| Formula | Symmetry | System | Theory | Calculated bandgap [eV] | experimental value |
|---|---|---|---|---|---|
| YGaTe2 | Amm2, No. 38 | - | LDA (VWN) | 0.21 | - |
| CaMgSe2 | R-3m, No. 166 | - | AM05 | 2.60 | - |
| ZrRuPdGa | F-43m, No. 216 | at the lattice parameters of ZrRuCoGa | r2SCAN-L | 0.00 | - |
| TaV2Ru3Co3Pt3 | P-1, No. 2 | - | LDA | 0.00 | - |
| α-PbO2-type titanium dioxide | - | -1.2% uniaxial strain parallel to [010] | PBEsol | 2.63 | TiO2 (Pbcn): band gap = 3.18 eV (powder, nanostructure, valence-loss EELS and UV-VIS diffuse reflectance) |
| CsRb2InBr4 | P2/m, No. 10 | - | r2SCAN+rVV10 | 3.43 | - |
| PdAuIn | Imma, No. 74 | at the lattice parameters of NiAuIn | HSE06 | 0.00 | - |
| Ba2MgCd3Sb4 | C222 | - | HSE06 | 0.15 | - |
| TiMo2Sb | Ama2, No. 40 | - | HSE06 | 0.00 | - |
| Cd4Zn2Se3STe2 | C2, No. 5 | - | evGW@r2SCAN | 1.66 | - |
| InGa3Al3N7 | R3m, No. 160 | - | HSEsol | 2.04 | - |
| ZrTiSi | P4/nmm, No. 129 | - | HSE06 | 0.00 | - |
| MgHgGe2P4 | I-4, No. 82 | - | MN15-L | 1.80 | - |
| Ge2As2Te5 | P-3m1 | -0.75% uniaxial strain along [11-20] | CAM-B3LYP | 2.37 | - |
| BaSrTaNbO7 | P1, No. 1 | - | HSE06 | 5.87 | - |
| Cd2Zn3Se5 | Imm2, No. 44 | - | SOGGA | 0.84 | - |
| Ba2CuAgCd2S5 | Cm, No. 8 | +1.5% isotropic strain within the (001) plane | GW (G0W0 from r2SCAN) | 1.81 | - |
| Ga4P3As | P3m1, No. 156 | +1% isotropic strain within the (11-20) plane | HSE06 | 1.79 | GaP0.75As0.25 (alloy, F-43m): band gap = 2.12 eV (300 K, indirect, single-crystal epitaxial film, optical measurement) |
| MgZrNi4 | F-43m, No. 216 | - | rMS-RPBEl | 0.00 | - |
| Ca4PbTe5 | I4/mmm | at 0.5 GPa | AK13 | 1.87 | - |
| Ag2InAlSe4 | I-4, No. 82 | - | HSE06 | 1.60 | - |
| MgAg2SiS4 | I-42m | at 1 GPa | LDA | 1.51 | - |
| Ti2VMoN4 | P-6m2, No. 187 | - | HSE12+SOC | 0.00 | - |
| HfTiGe4 | Amm2, No. 38 | - | HISS+SOC | 0.00 | - |
| In3GaP3As | Amm2, No. 38 | +1% isotropic strain within the (001) plane | HSE06 | 1.13 | - |
| Cs2CdS2 | Ibam | +1.6% biaxial strain in the (010) plane | HSE06 | 3.20 | - |
| Pt3Au2 | P-3m1, No. 164 | +1% isotropic strain within the (11-20) plane | HSE06 | 0.00 | - |
| SnGe | C2/m, No. 12 | under 6 GPa | HSEsol | 0.52 | - |
| GeSi2 | P-3m1, No. 164 | under 1 GPa | PBEsol | 0.42 | - |
| Ti2VC2N | C2/m, No. 12 | - | r2SCAN | 0.00 | - |
| CsNaSe | P-6m2 | - | WC | 1.65 | - |
| HfTiNbN3 | I4mm, No. 107 | under 1.5 GPa | PBEsol | 0.00 | - |